Crystal & Space group & System & experimental value & Functional & Remark & top zone-centre optical mode [1/cm] \\
\hline
Y2TeSeF2 & C2/m & (010) plane strained biaxially by -0.5% & - & r2SCAN & without LO-TO splitting & 435 \\
HfSe & P-6m2 & lattice fixed to that of TiSe & - & BEEF-vdW & without LO-TO splitting & 272 \\
TiSn2Se6 & C2/m & - & - & LDA & without LO-TO splitting & 272 \\
Ruddlesden-Popper strontium orthotitanate & I4/mmm & shear strain of +3.6% between the [110] and [001] directions & unstrained Sr2TiO4 (I4/mmm): highest zone-centre phonon = 578 cm⁻¹ (powder, Raman) & r²SCAN+D3(BJ)-ATM & without LO-TO splitting & 569 \\
L12-ordered Au3Cu & - & under uniaxial strain of -3% in the [111] direction & - & r2SCAN & without LO-TO splitting & 165 \\
In4N2PSb & P3m1 & (0001) plane strained biaxially by -1% & - & PBEsol & without LO-TO splitting & 491 \\
MnPd2PtO6 & Cmmm & - & - & PET-OMat-S (machine-learned potential) & without LO-TO splitting & 680 \\
MoSi2-type Au2Al & I4/mmm & (001) plane strained biaxially by -0.5% & - & HSE12 & without LO-TO splitting & 200 \\
InB2P3 & P3m1 & - & - & HSE06 & without LO-TO splitting & 848 \\
ZrCuGeSi & P4/nmm & - & - & HSE06 & without LO-TO splitting & 346 \\
Ga2Al2PAs3 & Fmm2 & (001) plane strained biaxially by -0.75% & - & r2SCAN & without LO-TO splitting & 420 \\
Be4Zn2S3Se3 & P3m1 & - & - & r2SCAN & without LO-TO splitting & 612 \\
Ba3Ti2O6 & I4/mmm & - & - & r2SCAN & without LO-TO splitting & 573 \\
Ca2AuP & Fm-3m & - & - & PBEsol & without LO-TO splitting & 201 \\
LaMg6In2 & P4/mmm & - & - & PBEsol & without LO-TO splitting & 258 \\
NaBa2AgBr6 & R3 & at 0.5 GPa & - & PBEsol & without LO-TO splitting & 177 \\
Y2Sc2Sn2N & I4/mmm & - & - & PET-OMat-S (machine-learned potential) & without LO-TO splitting & 417 \\
Zr4W & I4/m & lattice fixed to that of Ta4W & - & PET-OMat-S (machine-learned potential) & without LO-TO splitting & 225 \\
Zn3Al & R-3m & - & - & HSE06 & without LO-TO splitting & 253 \\
CaCo2SiP & I4mm & - & - & HSE06 & without LO-TO splitting & 411 \\
Co2NiAl3 & C2/m & (001) plane strained biaxially by -1.5% & - & PET-OMat-S (machine-learned potential) & without LO-TO splitting & 410 \\
Ti4NiAg & P4/mmm & lattice fixed to that of Ti4NiCu & - & EAM (force field) & doubtful: it relaxed to a cell whose proportions differ from the given one's by over 8%; without LO-TO splitting & 311 \\
Mg2YAu2 & I4/mmm & - & - & HSE06 & without LO-TO splitting & 330 \\
AlTeS & Cmcm & at 4.5 GPa & - & PBEsol & without LO-TO splitting & 379 \\